1. MgNiO2 [P4/mmm]: MACE-MPA-0 (machine-learned potential) atomic volume 10 A^3/atom
2. Al$_{3}$GaP$_{3}$Sb [Cm], -2% [010] uniaxial strain: HISS (remark: without LO-TO splitting) highest Γ-point phonon frequency 441 1/cm
3. Hg$_{5}$Se$_{5}$SnTe [P3m1]: DFT (PBEsol) formation energy from the elements -0.2 eV/atom
4. TiMoS2Te2 [P3m1], +4.5% shear strain between [11-20] and [0001]: r²SCAN+D3(BJ) theoretical bandgap 0.0 eV
5. CoFeSnV [F$\bar{4}$3m]: DFT (r2SCAN) (remark: doubtful) formation energy from the elements 0.0 eV/atom
6. Al$_{2}$GeS [I$\bar{4}$2d], ε$_{biax}$ = -1.5% in the (110) plane, all other strains zero: PBE0+SOC theoretical min. direct gap 2.684 eV, E$_{strain}$ 5.387 meV/atom, avg. in-plane stress (+ = tension) -2.703 GPa
7. MgYCu2Si2 [P-3m1]: PET-OMat-S (machine-learned potential) (remark: without LO-TO splitting) highest Γ-point phonon frequency 320 1/cm
8. InGa2AlAs4 [Amm2]: DFT (PBEsol) (remark: without LO-TO splitting) highest Γ-point phonon frequency 348 1/cm
9. BaZrO3 [R-3]: DFT (PBEsol) theoretical bandgap 4.4 eV; vs observed: BaZrO3 (cubic perovskite, Pm-3m): band gap 4.76 eV (UV-visible transmittance)
10. CdI2-type SiS2 [P-3m1], +1% uniaxial strain along [11-20]: HSE06+D3 unit-cell edge length a 3.261 Å, unit cell dimension c 5.960 Å, theoretical density 2.774 g/cm³, mean NN distance 2.281 Å, shortest S–neighbor distance in the first coordination shell 2.281 Å, first-shell S bond distance (max.) 2.298 Å; vs observed: unstrained SiS2 (orthorhombic, Ibam): density 2.04 g/cm³
11. Cd$_{2}$OS [P3m1], under an applied pressure of 1 GPa: r²SCANh atomic volume 20 A^3/atom
12. CaAg2Se2 [P-3m1]: DFT (r2SCAN) conduction-band effective mass 0.14 m_0
13. Co$_{4}$FeGa$_{3}$ [P4/mmm]: DFT (r2SCAN) net magnetization 0.7 μ_B/atom
14. Ga3Al2P2Sb3 [R3m]: PET-MAD-S 1.6 (machine-learned potential) single-crystal elastic constant C44 31.06 GPa, ν$_{VRH}$ 0.259, H$_{V}$ (empirical estimate) 5.120 GPa, longitudinal wave velocity of the polycrystalline aggregate 4.814 km/s, aggregate shear-wave velocity V$_{S}$ 2.744 km/s, elastic Debye temperature θ$_{D}$ 308.7 K
15. B$_{2}$Cr$_{2}$In [Cmmm], +3% [010] uniaxial strain: DFT (r2SCAN) N(E) within ~0.2 eV of E$_{F}$ 0.696 states/eV per atom, E$_{strain}$ 5.131 meV/atom, uniaxial stress (tension positive) 5.018 GPa
16. AlAs$_{6}$In$_{6}$Sb [R3m]: DFT (r2SCAN) formation energy from the elements -0.4 eV/atom
17. CuNiP$_{2}$ [P$\bar{3}$m1]: AM05 atomic volume 13 A^3/atom
18. Cd$_{8}$S$_{3}$Se$_{5}$ [R3m]: hybrid DFT (HSE06) formation energy from the elements -0.8 eV/atom
19. Al$_{4}$AsB$_{2}$Sb$_{5}$ [P3m1]: optB86b-vdW theoretical bandgap 0.0 eV
20. Ag$_{3}$As$_{2}$O$_{8}$Sc [C2/m], +2% [010] uniaxial strain: DFT (PBEsol) E$_{strain}$ 1.833 meV/atom, uniaxial stress (tension positive) 2.236 GPa
21. Ag$_{2}$HfMg [Fm$\bar{3}$m]: PET-OMAD-S (machine-learned potential) K$_{0}$ 100 GPa
22. N$_{4}$Y$_{5}$ [R$\bar{3}$m]: rVV10 (remark: without LO-TO splitting) highest Γ-point phonon frequency 498 1/cm
23. Ca$_{2}$CoO$_{2}$Se$_{2}$Zn [P3m1]: SevenNet-0 (machine-learned potential) (remark: not the ground state) K$_{0}$ 64 GPa
24. Na3LiSr2O4 [Cm], -1% biaxial strain in the (100) plane: DFT (PBEsol) E$_{strain}$ 1.204 meV/atom, avg. in-plane stress (+ = tension) -1.351 GPa